{"formula": "CaPtO3", "sg": "Cmcm", "xc": "revPBE", "calculated band gap [eV]": 1.18}
{"formula": "BaAl4Se7", "sg": "Pc", "case": "using the r2SCAN-rVV10 relaxed structure", "xc": "LC-ωPBE", "calculated band gap [eV]": 8.08}
{"formula": "ordered scheelite-type bismuth iron molybdate", "xc": "B3LYP", "calculated band gap [eV]": 3.84}
{"formula": "ThO2", "sg": "Fm-3m", "xc": "BEEF-vdW", "calculated band gap [eV]": 4.41, "observed": "band gap = 5.4 eV (fluorite (cubic), single crystal, spectroscopic ellipsometry)"}
{"formula": "B20 RuGe", "xc": "revPBE+D3", "calculated band gap [eV]": 0.15, "observed": "band gap = 0.15 eV (B20 cubic, ceramic, electrical resistivity)"}
{"formula": "wurtzite-stannite copper cadmium germanium sulfide", "case": "based on the r2SCAN crystal structure", "xc": "PBE0", "calculated band gap [eV]": 2.34, "observed": "band gap = 2.05 eV (orthorhombic wurtzite-like, quoted from earlier experiment)"}
{"formula": "antifluorite magnesium plumbide", "xc": "PBE0", "calculated band gap [eV]": 0.79}
{"formula": "NaCl-type ytterbium monoselenide", "xc": "PBE0", "calculated band gap [eV]": 1.95, "observed": "optical gap = 1.5 eV (optical absorption)"}
{"formula": "SbTeI", "sg": "C2/m", "case": "on the r2SCAN+rVV10 structure", "xc": "DD-RSH-CAM with spin-orbit coupling", "calculated band gap [eV]": 1.11, "observed": "SbTeI (phase not stated): optical gap = 1.28 eV (in the basal plane, E perpendicular to c)"}
{"formula": "NbS2Cl2", "sg": "C2/m", "xc": "rVV10", "calculated band gap [eV]": 1.30, "observed": "band gap = 1.89 eV (single crystal, 298 K, indirect, optical absorption)"}
{"formula": "α-quartz germanium dioxide", "xc": "B3LYP", "calculated band gap [eV]": 5.51, "observed": "band gap = 6.6 eV (hexagonal, quartz type)"}
{"formula": "alpha-cesium antimony chloride", "sg": "P321", "xc": "r2SCANh", "calculated band gap [eV]": 3.03, "observed": "optical gap = 2.86 eV (single crystal, 295 K, UV-vis absorption edge)"}
{"formula": "yellow indium(I) chloride", "xc": "revPBE+D3", "calculated band gap [eV]": 2.13}
{"formula": "Cs2HgSe2", "sg": "Pbam", "case": "using the r2SCAN-rVV10 relaxed structure", "xc": "PBE0", "calculated band gap [eV]": 3.54, "observed": "optical gap = 3.0 eV (at an unstated temperature, by diffuse reflectance, on a powder)"}
{"formula": "zinc-blende magnesium sulfide", "xc": "SCAN", "calculated band gap [eV]": 4.17}
{"formula": "Ba6BiB3S12", "sg": "P21/c", "case": "using the r2SCAN-rVV10 relaxed structure", "xc": "G0W0 from r2SCAN", "calculated band gap [eV]": 4.01}
{"formula": "chalcopyrite silver aluminum sulfide", "case": "based on the r2SCAN crystal structure", "xc": "G0W0 from PBE", "calculated band gap [eV]": 3.20, "observed": "band gap = 3.13 eV (single crystal, room-temperature gap)"}
{"formula": "Cd4As2I3", "sg": "Pa-3", "xc": "r2SCAN+D3", "calculated band gap [eV]": 1.85}
{"formula": "α-zinc phosphide", "case": "based on the r2SCAN crystal structure", "xc": "DD-r2SCANH with spin-orbit coupling", "calculated band gap [eV]": 1.13, "observed": "band gap = 1.5 eV"}
{"formula": "C", "sg": "Fd-3m", "case": "on the r2SCAN structure", "xc": "LC-ωPBE", "calculated band gap [eV]": 10.64, "observed": "band gap = 5.4 eV (diamond, 0 K)"}
{"formula": "LiGaSe2", "sg": "Pna21", "case": "on the r2SCAN structure", "xc": "CAM-B3LYP", "calculated band gap [eV]": 5.75, "observed": "band gap = 3.66 eV (at 80 K, from the optical absorption edge, on a single crystal)"}
{"formula": "ruthenium sesquisilicide (Ru2Si3)", "sg": "Pbcn", "xc": "r2SCAN+D3", "calculated band gap [eV]": 0.66, "observed": "band gap = 1.08 eV (orthorhombic, single crystal, from intrinsic conduction, high-temperature resistivity)"}
{"formula": "copper diphosphide (CuP2)", "sg": "P21/c", "case": "based on the r2SCAN crystal structure", "xc": "r2SCAN with spin-orbit coupling", "calculated band gap [eV]": 1.00, "observed": "band gap = 1.55 eV (optical absorption edge at room temperature)"}
{"formula": "CuNb3O8", "sg": "P21/c", "xc": "r2SCANh", "calculated band gap [eV]": 1.54, "observed": "band gap = 1.27 eV (powder, optical absorption edge)"}